Simulation summary

formula  symmetry  method  result  observed
YMnNi<sub>4</sub>  No. 216  r²SCAN  density 7.70 g/cm^3; E<sub>compound</sub> − E<sub>competing</sub> phases 15 meV per atom; cohesive energy (E<sub>coh</sub>) 4.64 eV per atom; electronic DOS g(E<sub>F</sub>) 0.82 per eV per atom  -
PdSnF6  Fm-3m  r²SCAN  maximum on-site magnetic moment 1.46 Bohr magnetons; saturation magnetisation μ_0M_s 0.00 T; energy of the lowest non-ferromagnetic order relative to the ferromagnetic state -35.8 meV per magnetic atom  -
L10 CoPt  -  GGA-PBEsol  maximum on-site magnetic moment 1.87 Bohr magnetons; saturation magnetisation μ_0M_s 1.00 T; absolute value of the spin polarization at E<sub>F</sub> 61 %; energy of the lowest non-ferromagnetic order relative to the ferromagnetic state 29 meV per magnetic atom  ordered moment 1.7 μB (for Co, on a powder), net moment 1.2 μB/atom
CaCu<sub>4</sub>As<sub>2</sub>  No. 166  r²SCAN  magnetization M 0.00 μB per atom  -